DFT results

Calculations on the (001) surface plane of clausthalite (lead monoselenide) (18.3 Å thick) with PBEsol yield a surface energy of 0.2 J/m².

With SevenNet-l3i5 (machine-learned potential), we obtain for SiGeS4O12 (P-1) a formation energy of -1.3 eV per atom.

With r2SCAN+D4, we obtain for TeSe5 (P1) (remark: doubtful: it includes the strain energy of another functional's geometry) an energy of mixing from Te and Se in the P3121 structure of -0.408 meV/atom.

With PBE, we obtain for AgPb (Pm-3m, No. 221) a bulk modulus of 53 GPa.

Calculations on a neutral niobium-on-tantalum antisite (NbTa) in TaNbC2 (P4/mmm, No. 123) (32-atom host supercell, chemical potentials taken from the elemental phases) with revTPSS (remark: doubtful: it includes the strain energy of another functional's geometry) yield a formation energy of 0.3 eV.

With PBEsol, we obtain for the (010) surface of CGeSi4 (Imm2) (3.6 Å film) a mean distance to the nearest neighbour of 2.075 Å, a distance between the film's outermost nuclei of 5.221 Å and a shortest distance between two atoms of 1.806 Å.

In the lab, Bi2OS2 (P4/nmm) shows an optical gap of 0.99 eV (from a Tauc plot that assumes a direct transition, at an unstated temperature, by diffuse reflectance, on a powder). Calculations on Bi2OS2 (P4/nmm) with r2SCAN+D3(BJ) yield a computed band gap of 1.1 eV.

With rSCAN, we obtain for a (11-20)-oriented BaPbSSe surface (R3m, No. 160) (9.0 Å thick) a computed smallest direct gap of 2.429 eV.

With LDA, we obtain for a (110)-oriented α-elemental tin surface (Fd-3m, No. 227) (11.5 Å thick hydrogen-passivated film) a surface energy relative to the bulk and H2 molecules of 0.342 J/m².

With SCAN, we obtain for a (010)-oriented NbVO5 surface (Cm, No. 8) (3.7 Å thick) (remark: doubtful: it includes the strain energy of another functional's geometry) a surface energy of 0.6 J/m².

With PBEsol, we obtain for Ga4AlP5 (R3m) (remark: doubtful: it includes the strain energy of another functional's geometry) a formation energy of -0.5 eV per atom.

Calculations on a mercury-for-gallium substitution (HgGa) (site 2 of 8) in Ga4Se3S (P3m1, No. 156) (12.5% Hg-doped) with rev-vdW-DF2 yield a computed gap between filled and empty levels of 0.000 eV.

With SevenNet-0 (machine-learned potential), we obtain for Sr4BiSb (I4mm, No. 107) an elastic constant C44 of 8.81 GPa and a highest zone-centre vibration of the computed cell of 109.9 cm⁻¹.

With PBE0@PBE, we obtain for a (0001)-oriented beta-trisilicon tetranitride surface (4.4 Å thick) an ionization potential of 7.1 eV.

With PBE, we obtain for Ga2AlInO6 (R3) a mean electron effective mass of 0.23 electron masses.

Calculations on a (11-20)-oriented In2GaAlP4 surface (P3m1, No. 156) (8.1 Å thick) with PBEsol yield an ionization potential of 5.5 eV.